First-principles data

LAK predicts that L10 IrNb has a compression modulus of 253 GPa. Experimentally, it has a bulk modulus of 301 GPa (CuAu type).

LDA gives cubic BaSnO3 [Pm-3m] a compression modulus of 166 GPa. In the lab, it shows a bulk modulus of 176 GPa (cubic perovskite, powder, 300 K, high-pressure synchrotron x-ray diffraction).

RPA gives rock salt RbCl [Fm3̄m] (geometry from r2SCAN plus rVV10 nonlocal correlation) a compression modulus of 19 GPa. Experiment gives it a bulk modulus of 15.6 GPa (NaCl structure, 298 K, adiabatic).

vdW-DF-cx predicts that tephroite (Mn₂SiO₄) has a compression modulus of 123 GPa. When it is measured, the bulk modulus is 128.8 GPa (ultrasonic resonance).

vdW-DF-cx, Reuss's bound, as under hydrostatic pressure predicts that gray antimony (Sb) has a compression modulus of 41 GPa. Experiment gives it a bulk modulus of 42 GPa (298 K).

PBE+D3 predicts that AlFe [Pm3̄m] has a compression modulus of 190 GPa. Experiment gives AlFe (Pm-3m) a bulk modulus of 152 GPa (B2).

vdW-DF3-opt2 predicts that BIBO (BiB₃O₆) has a compression modulus of 47 GPa. Experimentally, it has a bulk modulus of 38 GPa (high-pressure powder XRD).

optB86b-vdW predicts that h-MnLuO₃ [P6₃cm] has a compression modulus of 168 GPa.